When the (103) face of ordered Cd<sub>0.5</sub>Zn<sub>0.5</sub>SnAs<sub>2</sub> in No. 82 is calculated with DFT-r2SCAN, the specific surface energy is 0.68 J m⁻².

We ran r²SCAN+rVV10, against HSE06's band edges on interstitial chlorine in ZnInAsSe in No. 160 and found that its energy of the defect's acceptor level (E<sub>VBM</sub> = 0) is 0.53 eV and its deepest defect level measured from the nearest band edge is 0.49 eV.

When antimony substituting for sulfur in CaZnOS in No. 186 is calculated with the study of a defect (r²SCAN, along one configuration coordinate), the FWHM of the defect emission band at 300 K is 0.46 eV and the total Huang-Rhys (HR) factor of the defect centre is 15.4.

When Cu as a dilute alloying solute in ordered Ta<sub>0.25</sub>Nb<sub>0.75</sub>C in No. 65 is calculated with DFT-r2SCAN, the dilute heat of solution of Cu is 2.68 eV, the solution enthalpy ΔH<sub>sol</sub> of Cu at the solid solubility limit is 2.68 eV, the relaxation volume of the Cu solute is 8.3 Å³ and the change in heat of solution ΔH<sub>sol</sub> on going from the elemental reference to saturation is 0.00 eV.

When pyrochlore Nd<sub>2</sub>Pt<sub>2</sub>O<sub>7</sub> is calculated with DFT-HSE06 (remark: 4f levels left out), the calculated minimum direct band gap is 3.16 eV.

When SrAg<sub>2</sub>Au<sub>4</sub> in No. 139 is calculated with DFT-r2SCAN, the rigidity modulus is 25 GPa and the modulus of elasticity is 68 GPa.

When Cu<sub>23</sub>MnO<sub>24</sub> in No. 2 is calculated with r²SCAN+U, the net magnetization is 0.00 μB/atom.

When the (211) surface of Sr4Al6O12S in I-43m is calculated with DFT-r2SCAN, the specific surface energy is 1.36 J m⁻².

We ran r²SCAN+rVV10 on C-type Sc<sub>2</sub>O<sub>3</sub> and found that its rigidity modulus is 87 GPa and its modulus of elasticity is 226 GPa. When Sc2O3 (Ia-3) is measured, the shear modulus is 90.52 GPa (sonic resonance) and the Young's modulus is 241.24 GPa (ceramic, transparent, low porosity).

When ordered In<sub>0.5</sub>Ga<sub>0.5</sub>Se in No. 156 is calculated with rev-vdW-DF2, the formation energy is -0.34 eV atom⁻¹.

When TlMgAsO4·6H2O in Pmn21 is calculated with r²SCAN+rVV10, the calculated electronic band gap is 4.99 eV.

We ran HSE06 with spin-orbit coupling where it matters, at 300 K on Ba<sub>4</sub>In<sub>6</sub>O<sub>13</sub> in No. 45 and found that its density of states effective mass for electrons m<sub>de</sub> with the HSE06 hybrid functional is 0.30 m₀.

We ran DFT-r2SCAN on La3Al5O12 in Ia-3d and found that its formation energy is -3.47 eV atom⁻¹.

When BeHgSi<sub>2</sub>As<sub>4</sub> in No. 82 is calculated with DFT-HSE06, the calculated electronic band gap is 1.68 eV.

When Ir2ZrIn in I4/mmm is calculated with DFT-r2SCAN, the volume per atom is 17.1 Å³/atom.

When a neutral indium monovacancy in RbAg<sub>2</sub>In<sub>3</sub> in No. 63 is calculated with DFT-r2SCAN, the change in net magnetic moment per vacancy is 0.00 Bohr magnetons.